Calculated properties

Task: estimate the r²SCAN result for platinum digermanide [Pnnm, no. 58].
Answer: lattice constant a 5.762 Å, lattice constant b 6.215 Å, lattice constant c 2.971 Å, density 10.62 g/cm³, mean distance to the nearest neighbour 2.506 Å and shortest distance from Pt to another atom 2.518 Å
Experimentally, it has a = 5.779, b = 6.197, c = 2.914 Å (diffraction, on the paper's own axes).

Task: estimate the GLLB-SC result for the indium gallium oxide InGaO3 [R3c, no. 161] (biaxially strained by -1.5% in the (11-20) plane) (remark: doubtful).
Answer: hole mass (harmonic mean over directions) 1.754 m_e

Task: estimate the GGA-PBEsol result for SiGe [R-3m] (-0.5% biaxial strain in the (0001) plane).
Answer: lattice constant a 3.913 Å, lattice constant c 19.26 Å, density 3.929 g/cm³, mean distance to the nearest neighbour 2.373 Å, shortest distance from Ge to its first shell of neighbours 2.399 Å and longest distance from Ge to its first shell of neighbours 2.461 Å

Task: estimate the SevenNet-l3i5 (machine-learned potential) result for HfZrN2 [P-1].
Answer: volume 12.0 Å³ per atom

Q: What does GGA-PBEsol give for hexagonal cadmium telluride?
A: The shear modulus (Hill average) is 13.81 GPa, the Young's modulus (Hill average) is 37.32 GPa, the elastic constant C11 is 61.06 GPa, the elastic constant C12 is 35.04 GPa and the elastic constant C13 is 28.21 GPa.
In the lab, CdTe (F-43m) shows a shear modulus of 14.2 GPa. In the lab, CdTe (cubic, F-43m) shows a Young's modulus of 36.52 GPa.

Task: estimate the GGA-PBEsol result for Nb3VC2N2 [P3m1, no. 156].
Answer: calculated band gap 0.00 eV

Task: estimate the r²SCAN result for CdHgTe2 [Pmc21] (+3.6% uniaxial strain along [100]).
Answer: calculated smallest direct gap 0.228 eV

Q: What does r²SCAN give for SrAlGeH [P3m1] (remark: doubtful: it includes the strain energy of another functional's geometry)?
A: The energy of formation is -0.60 eV per atom.

Q: What does GGA-PBEsol give for ScAlO3 [R3] (-1% biaxial strain in the (0001) plane)?
A: The volume is 9.9 Å³ per atom.
In experiments on unstrained ScAlO3 (Pnma), the volume is 9.30 Å³/atom (293 K, diffraction).

Task: estimate the GGA-PBEsol result for NbVNi6 intermetallic [C2/m, no. 12] (uniaxial strain ε = +2% along [001]).
Answer: lattice constant a 8.072 Å, lattice constant b 3.500 Å, lattice constant c 7.207 Å, density 9.032 g/cm³, mean distance to the nearest neighbour 2.481 Å and shortest distance from Nb to its first shell of neighbours 2.532 Å

Q: What does MACE-MPA-0 (machine-learned potential) give for HgCd4S3Se2 [R3m]?
A: The energy of formation is -0.54 eV per atom.

Q: What does GGA-PBEsol give for 2H-CdI2 [P-3m1]?
A: The calculated band gap is 2.10 eV.
As measured, it has a band gap of 3.48 eV (an indirect gap, at 77 K, by optical absorption, on a single crystal).

Task: estimate the GGA-PBE result for ScAlN2 [Cm] (-1% biaxial strain in the (010) plane).
Answer: volume 12.3 Å³ per atom

Task: estimate the GGA-PBE result for the zirconium hafnium niobium nitride ZrHf2Nb2N5 [R3m, no. 160].
Answer: calculated band gap 0.00 eV

Task: estimate the PBE+D3 result for BiSbSeTe2 [R3m] (at 6 GPa).
Answer: lowest optical phonon at the zone centre (negative if imaginary) 58.14 cm⁻¹

Task: estimate the GGA-PBEsol result for the hafnium tantalum aluminum carbide HfTaAlC [P-3m1, no. 164] (uniaxial [0001] strain of +2.4%, laterally clamped).
Answer: density of states within about 0.2 eV of the Fermi level 0.326 states/eV per atom

Task: estimate the GGA-PBE result for GaAl2BAs4 [Cm, no. 8] (at p = 2 GPa).
Answer: volume 20.9 Å³ per atom

Task: estimate the GGA-PBE result for GeSiCSn [Pmm2, no. 25] (at p = 4 GPa).
Answer: density of states within about 0.2 eV of the Fermi level 0.266 states/eV per atom and mean Fermi velocity 8.395 10⁵ m/s

Task: estimate the r²SCAN result for TlI [F-43m] (remark: doubtful: it includes the strain energy of another functional's geometry).
Answer: energy relative to the CsCl type structure 124.9 meV/atom

Task: estimate the r²SCAN result for ReSTe [F-43m, no. 216].
Answer: volume 21.7 Å³ per atom
Experiment gives it a volume of 21.11 Å³/atom (296 K, diffraction).

Task: estimate the r²SCAN result for the cadmium vanadium iron oxide CdVFeO4 [Pnma, no. 62].
Answer: net moment 0.00 μB per atom

Task: estimate the r²SCAN result for ordered PbZr0.5Ti0.5O3 [Pmm2, no. 25].
Answer: longest distance from O to its first shell of neighbours 2.118 Å

Task: estimate the HSE result for ordered Cd0.5Hg0.5Se0.25Te0.75 [Cm, no. 8].
Answer: calculated band gap 0.25 eV

Q: What does GGA-PBEsol give for the yttrium scandium indium oxide YScIn2O6 [R3, no. 146]?
A: The mean electron mass is 0.33 electron masses.